According to HISS, orthorhombic K₂PtS₂ (space group Immm) has a calculated E_g of 2.97 eV. At the HSE06 level, Ba2PbF6 (space group Immm) (+0.8% biaxial strain in the (010) plane) shows a mean atomic volume of 19.3 Å³ per atom. At the HSE06 level, delafossite copper scandium oxide (space group R-3m) (remark: doubtful: the cell isn't fully relaxed) shows a magnetic moment per atom of 0.19 μB per atom. At the MACE-MPA-0 (machine-learned potential) level, rhombohedral Co₂NiSn₄ (space group R-3m) (using the Co₂AgSn₄ cell parameters) (remark: without LO-TO splitting) shows a highest optical phonon frequency at Γ of 174 cm^-1. At the r²SCAN level, Ag2TlPBr6 (space group R-3) shows a density ρ of 4.888 g/cc, a nearest-neighbor distance averaged over all atoms of 2.726 angstrom, a unit cell dimension a of 6.985 angstrom, a unit cell dimension c of 22.44 angstrom and a mean distance between the silver site and the 6 closest atoms of 2.882 angstrom. At the r²SCAN level, Gd3GaC (space group Pm-3m) shows a magnetic moment per atom of 4.25 μB per atom. According to r²SCAN, tetragonal VMo₅Ge₂ (space group P-4m2) (using the TiMo₅Ge₂ cell parameters) has a nearest-neighbor distance averaged over all atoms of 2.529 angstrom and a mean distance between the vanadium site and the 14 closest atoms of 2.867 angstrom. At the r²SCAN level, orthorhombic Lu₂S₂Te (space group Immm) shows a mean atomic volume of 28.2 Å³ per atom. At the HSE03 level, rhombohedral HfV₃S₆ (space group R-3) shows a calculated E_g of 1.16 eV. At the PBEsol level, monoclinic ZnMoSe₄ (space group P2/c) (remark: without LO-TO splitting) shows a highest optical phonon frequency at Γ of 271 cm^-1. According to optB88-vdW, cubic Cu₃SbS₄ (space group P-43m) has a Voigt-Reuss-Hill Poisson ratio ν_VRH of 0.364, a v_L (polycrystal) of 4.595 km s⁻¹, an isotropic aggregate V_S of 2.127 km s⁻¹ and an elastic Debye temperature θ_D of 260.6 K. At the HSE06 level, rhombohedral CdMn₂TiO₆ (space group R3) (using the CdMn₂SnO₆ cell parameters) shows a nearest-neighbor distance averaged over all atoms of 1.975 angstrom and a mean distance between the titanium site and the 6 closest atoms of 1.987 angstrom. At the PET-OMat-S (machine-learned potential) level, tetragonal AuZn₂Al (space group I-4m2) shows a ΔE_f of -0.13 eV/atom. At the PET-OMAD-S (machine-learned potential) level, orthorhombic Al₅P₂As₂Sb (space group Imm2) (under 4 GPa) shows a mean atomic volume of 21.8 Å³ per atom. According to HSE06, tetragonal Mg₄PdIn (space group I422) has a DOS within ~0.2 eV of E_F of 0.282 states/eV per atom, an elastic modulus C11 of 56.93 GPa, an elastic modulus C12 of 72.42 GPa, an elastic modulus C13 of 29.24 GPa, an elastic modulus C33 of 125.3 GPa and an elastic modulus C44 of 23.19 GPa. At the TASK level, rhombohedral Cd₄MgS₅ (space group R3m) shows a calculated E_g of 2.89 eV. According to PBEsol, tetragonal NaLiAg₂HfS₄ (space group P-42m) (remark: doubtful) has a hole effective mass (harmonic mean over directions) of 0.900 m0. According to r²SCAN, B3 magnesium selenide (ε_biax = +1.2% in the (001) plane) has a density ρ of 3.253 g/cc, a nearest-neighbor distance averaged over all atoms of 2.578 angstrom, a minimum first-shell distance around Se of 2.578 angstrom, a longest Se–X distance (X = first-shell neighbor) of 2.578 angstrom and an out-of-plane strain normal to (001) of -1.681 %. In the lab, unstrained MgSe (phase not stated) shows a density of 4.21 g/cm³. According to SevenNet-l3i5 (machine-learned potential), tetragonal VPd₂Pt (space group P4/mmm) (ε_biax = -0.8% in the (100) plane) (remark: without LO-TO splitting) has a highest optical phonon frequency at Γ of 227 cm^-1. According to PBEsol, Hg5S4Se (space group Cm) has a calculated E_g of 0.00 eV. According to r²SCAN, tetragonal RbNaS (space group P4/nmm) has an orientationally averaged electronic relative permittivity ε_r,∞ of 3.301, a direction-averaged n(0) of 1.817 and a birefringence (n_e − n_o) of 0.007. At the LDA level, tetragonal CuNi₄Al₅ (space group P4/mmm) shows a mean atomic volume of 11.6 Å³ per atom. According to HSE06, rhombohedral SrPbSe₂ (space group R-3m) has a mean atomic volume of 30.3 Å³ per atom. At the MACE-MPA-0 (machine-learned potential) level, rhombohedral HfZrCN (space group R3m) shows a mean atomic volume of 12.3 Å³ per atom. According to PBEsol, NaLi3B2F10 (space group C2/m) (+1% biaxial strain in the (001) plane) has a calculated E_g of 7.30 eV. At the HSE06 level, monoclinic Rb₂Li₂ThO₄ (space group C2/m) shows a calculated E_g of 5.12 eV. At the HSE06+D3 level, rhombohedral gallium monosulfide (space group R-3m) (applied [11-20]–[0001] shear of +0.75%) shows a calculated E_g of 2.58 eV. When GaS (3-layer polytype, R-3m) is measured, the band gap is 2.55 eV (film, room-temperature photoluminescence). According to PET-OMat-S (machine-learned potential), orthorhombic Co₅Pt (space group Cmmm) has a lowest zone-centre optic mode frequency (negative when imaginary) of 117.7 cm^-1. At the r²SCAN+D4 level, tetragonal Sr₂CuZnO₄ (space group P4/mmm) shows a DOS within ~0.2 eV of E_F of 0.084 states/eV per atom. At the GLLB-SC level, cubic magnesium dioxide (-1.5% (001) biaxial strain, out-of-plane dimension fixed) shows a calculated E_g of 6.81 eV. Experiment gives MgO2 (Pa-3) an optical gap of 4.41 eV (nanostructure, UV-Vis absorption). According to PBEsol, tetragonal Ti₂Pt₂InSb (space group I-42d) has a ΔE_f of -0.77 eV/atom. At the r²SCAN level, hexagonal SrCuGe (space group P6₃/mmc) (ε_biax = +1.6% in the (11-20) plane) shows a unit cell dimension a of 4.203 angstrom, a unit cell dimension c of 9.490 angstrom, a density ρ of 5.193 g/cc, a nearest-neighbor distance averaged over all atoms of 2.724 angstrom, a minimum first-shell distance around Ge of 2.404 angstrom and a longest Ge–X distance (X = first-shell neighbor) of 2.421 angstrom.